Compound  Space group  Case  Method  Remark  Result  measured
4H-Si  -  biaxially strained by +1% in the (11-20) plane  rSCAN  -  hole effective mass (harmonic mean over directions) 0.263 mₑ  unstrained Si (phase not stated): hole mass 0.16 m_e (smallest effective mass)
TiVO4  C2/c, no. 15  -  LDA  -  calculated band gap Eg 0.00 eV  -
4Hb-TaSe2  P6_3/mmc, no. 194  biaxially strained by -1.2% in the (0001) plane  PBE  -  calculated band gap Eg 0.00 eV  unstrained TaSe2 (phase not stated): band gap 0 eV (a metal, no gap)
ferroelectric LiNbO3  -  -  LDA  -  lowest zone-center optical phonon frequency (negative if imaginary) 153.2 1/cm  -
zinc-blende InP  -  +1% biaxial strain parallel to (001), zero out-of-plane strain  Vashishta (force field)  -  strain energy per atom 2.438 meV atom⁻¹; average in-plane normal stress (+ tensile, − compressive) 1.508 GPa  -
RbLaHfZrO6  Cm, no. 8  [010], [001] shear strain component = +3%  PBE  -  ⟨dNN⟩ 2.199 angstrom; shortest Hf–neighbor distance in the first coordination shell 2.060 angstrom; distance from hafnium to the furthest atom in its first coordination sphere 2.135 angstrom  -
ScNiSb  F-43m, no. 216  keeping the LuNiSb lattice  PET-OMat-S (machine-learned potential)  -  Hill shear modulus 55.81 GPa; E_Hill 134.1 GPa; elastic stiffness coefficient c11 149.6 GPa; elastic stiffness coefficient c12 37.61 GPa; elastic stiffness coefficient c44 55.68 GPa; Poisson's ratio (Voigt–Reuss–Hill average) 0.202  -
weberite-type Y3TaO7  C222_1, no. 20  -  r2SCAN  doubtful: it includes the strain energy of another functional's geometry  ΔHf -3.77 eV atom⁻¹  -
NbMoN2  P-3m1  -3% uniaxial strain along [0001]  PBE  -  volume 10.3 Å^3/atom  -
ordered Hf0.25Ti0.75Si  Pmmm, no. 47  -  PET-OMat-S (machine-learned potential)  -  volume 15.5 Å^3/atom  -
Ti2Pd3AlI2  I-4m2, no. 119  -  PET-OMat-S (machine-learned potential)  doubtful: it includes the strain energy of another functional's geometry  ΔHf -0.53 eV atom⁻¹  -
tetragonal HfO2  -  at 4 GPa  HSE06@PBE  -  calculated minimum direct energy gap 6.598 eV  HfO2 (monoclinic, P21/c) at ambient pressure: smallest direct gap 5.61 eV (powder, 300 K, diffuse reflectance)
AlGaN2  P3m1  -  PBE  -  hole effective mass (harmonic mean over directions) 0.664 mₑ  -
ordered Mg0.5Zn0.5Se  R-3m, no. 166  ε_[0001] = -2%, uniaxial  WC  doubtful: the gap is so narrow that the bands may be inverted  hole effective mass (harmonic mean over directions) 0.543 mₑ  -
cubic BaTiO3  Pm-3m, no. 221  -  GW (G0W0 from PBE)  -  calculated band gap Eg 3.07 eV  band gap 3.41 eV (thermal gap from high-temperature equilibrium conductivity (above 600 C), conductivity minimum vs PO2)
BaSnZr2O6  Amm2, no. 38  -  PBE  -  D_calc 5.876 g cm⁻³; ⟨dNN⟩ 2.150 angstrom; unit cell dimension a 8.383 angstrom; b lattice parameter 5.948 angstrom; c-axis length 6.059 angstrom; average Sn-site bond length (first coordination sphere) 2.168 angstrom  -
GeSc2Se2Te2  I-4m2, no. 119  -  SevenNet-l3i5 (machine-learned potential)  without LO-TO splitting  maximum zone-center phonon frequency (no LO-TO splitting) 229 1/cm  -
ordered Hf0.5Zr0.5O2  P-4m2, no. 115  at 12 GPa  vdW-DF  -  volume 11.1 Å^3/atom  -
ordered Sc0.75Al0.25N  R-3m, no. 166  ε_[11-20] = -0.5%, uniaxial  LAK  doubtful  average electron effective mass 0.34 mₑ  -
Hf2Zr2CN3  R-3m, no. 166  -  r2SCAN  -  ΔHf -1.82 eV atom⁻¹  -
Sr2ZrTiO6  P4mm, no. 99  -  PBE  doubtful: it includes the strain energy of another functional's geometry  ΔHf -3.19 eV atom⁻¹  -
InScSe3  P6_3/mmc, no. 194  -  LDA  -  D_calc 5.163 g cm⁻³; ⟨dNN⟩ 2.622 angstrom; unit cell dimension a 4.273 angstrom; c-axis length 16.14 angstrom; average Se-site bond length (first coordination sphere) 2.695 angstrom  -
C  -  two-dimensional crystal  LCBOP (force field)  without LO-TO splitting  maximum zone-center phonon frequency (no LO-TO splitting) 1526 1/cm  -
CaTa2Pb2  P4/nmm, no. 129  -  MACE-MPA-0 (machine-learned potential)  -  volume 25.0 Å^3/atom  -